DFT results

Compound	Symmetry	Case	experiment	Method	Remark	Result
orthorhombic MgAl3B8	Pmmm	-	-	PBEsol	-	ΔE_f -0.12 eV per atom
orthorhombic La2YScO6	Amm2	under 15 GPa	-	HSE06	-	calculated E_g (direct) 5.151 eV
orthorhombic SnGeSi2O8	Pmmm	-	-	PBE0@PBE	-	calculated band-gap energy 4.41 eV
cubic AlN	F-43m	(111) in-plane biaxial strain of +1%	AlN (F-43m): highest zone-centre phonon = 646 cm⁻¹ (film, infrared spectroscopic ellipsometry)	vdW-DF-C09	without LO-TO splitting	highest phonon wavenumber at q = 0 (without LO–TO splitting) 641 1/cm